Computed values

| Compound | Symmetry | Case | observed | Method | Remark | Result |
|---|---|---|---|---|---|---|
| FeCoP | P-62m | - | - | revPBE | - | highest spin moment of any atom 1.778 μB |
| SrYTiB2O7 | R3 | - | - | revTPSS | - | highest spin moment of any atom 0.837 μB |
| CsFeS2 | Imm2 | - | - | vdW-DF-C09 | - | highest spin moment of any atom 2.941 μB |
| Sr2SbVO6 | Fm-3m | - | - | r2SCAN | - | highest spin moment of any atom 1.847 μB |
| VCrO2Cl2 | Pmm2 | - | - | rev-vdW-DF2 | - | highest spin moment of any atom 2.881 μB |
| MnBi2Te4 | R-3m | sheet, 1 layer | - | revTPSS | - | highest spin moment of any atom 4.193 μB |
| GeCr2SiTe6 | R3 | sheet, 2 layers | - | r2SCAN+rVV10 | - | highest spin moment of any atom 3.137 μB |
| CoF2 | P42/mnm | - | ordered moment 2.57 μB (for Co, at a low temperature) | PBE | - | highest spin moment of any atom 2.679 μB |
| HfTiV2O8 | P1 | - | - | HSEsol | - | highest spin moment of any atom 1.022 μB |
| HfVO4(010) surface | Cmmm | 6.6 Å slab | - | r2SCAN | - | highest spin moment of any atom 0.860 μB |
| KNaVF6 | F-43m | - | - | PBEsol | - | highest spin moment of any atom 0.953 μB |
| MnSbS2Br | C2/m | - | - | PBE | - | highest spin moment of any atom 4.523 μB |
| MnHgSeTe(11-20) surface | P3m1 | 8.8 Å slab | - | PBEsol | not the ground state | highest spin moment of any atom 4.164 μB |
| Cu2MnSiS4 | Pmn21 | - | ordered moment 4.1 μB (for Mn, give or take 0.1, at 2 K, by neutron diffraction, on a powder) | r2SCAN | - | highest spin moment of any atom 4.337 μB |
| ordered Ta0.5Nb0.5Co2 | F-43m | - | - | PBEsol | doubtful | highest spin moment of any atom 0.189 μB |
| hcp Gd(0001) surface | - | 8.7 Å slab | - | r2SCAN | - | highest spin moment of any atom 7.213 μB |
| NiGa2Se4 | I-42m | (101) surface, 9.8 Å film | - | PBE | - | highest spin moment of any atom 1.129 μB |
| ordered Ge0.5Si0.5O2 | C2 | N_O (site 2 of 5), dopant: N, 12.5% | - | PBE | doubtful | highest spin moment of any atom 0.279 μB |
| CuCrSe2 | R3m | - | - | r2SCAN | - | highest spin moment of any atom 3.089 μB |
| L12 TiCo3(111) surface | Pm-3m | 6.1 Å slab | - | PBEsol | - | highest spin moment of any atom 1.349 μB |
| MoTa3O8 | Cm | - | - | PBE | doubtful | highest spin moment of any atom 1.029 μB |
| LiNbO3-type InFeO3 | - | - | - | HSEsol | not the ground state | highest spin moment of any atom 4.229 μB |
| Sc2AlN3 | Immm | Hg_Al, in-plane biaxial strain of -1.5%, (001) orientation (pseudocubic {110}), 1-in-5 substitution | - | HSEsol | - | highest spin moment of any atom 0.150 μB |
| BaMoAsPO8 | Cm | - | - | PBEsol | - | highest spin moment of any atom 1.619 μB; energy relative to the composition-weighted average of BaMoP2O8 and BaMoAs2O8 in their C2/m forms 4.634 meV/atom |
| BeFeNiSi | - | (110) film, about 8 Å thick, with Ga for the outermost Be | - | PBE | doubtful | highest spin moment of any atom 0.441 μB |
| H2NiO2 | P-3m1 | 2D sheet, layer count 4 | - | HSE03 | - | highest spin moment of any atom 1.727 μB |
| HfZrGe2O8 | I-4 | V_Ge⁰ (site 1 of 2), 24 atoms/cell | - | PBE | doubtful | highest spin moment of any atom 0.427 μB |
| Mn3O4 | I41/amd | - | ordered moment 3.25 μB (hausmannite, for Mn, 4.7 K, octahedral B' site) | RPBE | not the ground state | highest spin moment of any atom 4.500 μB |
| HfSn2S5Se | P3m1 | Sb substituting for Se, 1 in 4 | - | HSEsol | - | highest spin moment of any atom 0.190 μB |
| zinc-blende AlAs | F-43m | Hg substituting for Al, 1 in 27 | - | HSE06 | - | highest spin moment of any atom 0.077 μB |
| CrSiTe3 | R-3 | - | ordered moment 2.8 μB (rhombohedral van der Waals layered, single crystal, for Cr, 2 K, isothermal magnetization) | HSEsol | - | highest spin moment of any atom 3.423 μB |
| TiVO4(100) surface | Pmn2_1 | 7.4 Å slab | - | PBEsol | - | highest spin moment of any atom 0.893 μB |